Simulation summary

With LDA, we obtain for a neutral indium-site vacancy (site 2 of 2) in InGa3Sb4 (R3m, no. 160) (48-atom supercell, elemental reference states) (remark: doubtful: it includes the strain energy of another functional's geometry) a defect formation energy of 1.85 eV. In the lab, undoped Hf2SSe3 (alloy, P-3m1) shows a band gap of 1.35 eV (300 K, optical absorption edge). Calculations on a neutral selenium antisite on the sulfur site in Hf2SSe3 (P3m1, no. 156) (cell size N_atoms = 24) with HSE yield a theoretical widest gap near the Fermi level of 1.092 eV and a theoretical gap between filled and empty levels of 1.092 eV. With TASK, we obtain for a 2D form of AuGaTe2 (Ibam, no. 72) (1 monolayer) a mean electron mass of 0.28 m_e. With HSE, we obtain for a (100)-oriented surface of tetragonal Heusler FeRh2Sn (6.1 Å thin film) a theoretical band gap of 0.00 eV. Calculations on a (110)-oriented surface of HfNbMn2 (P4/mmm, no. 123) (6.5 Å thin film) with r²SCAN (remark: doubtful) yield a surface energy of 1.91 J/m2. With HISS, we obtain for a (100) surface slab of FePd2Cu (thickness ≈ 8 Å, indexed as {110} in the underlying tetragonal cell, Ni substituted for the outermost Cu) (remark: doubtful: the cells may be in different spin or electronic states, so their differences needn't come from the stated change) a net moment of 1.11 μB/atom. Calculations on the (110) surface of Ti3Ni2 (P4/mmm) (8.4 Å film) with AM05 (remark: doubtful: it includes the strain energy of another functional's geometry) yield a surface energy of 2.00 J/m2. With GGA-PBEsol, we obtain for a (100)-oriented surface of Pd4Au4Ag (I4/mmm, no. 139) (8.4 Å thin film) a surface energy of 1.65 J/m2.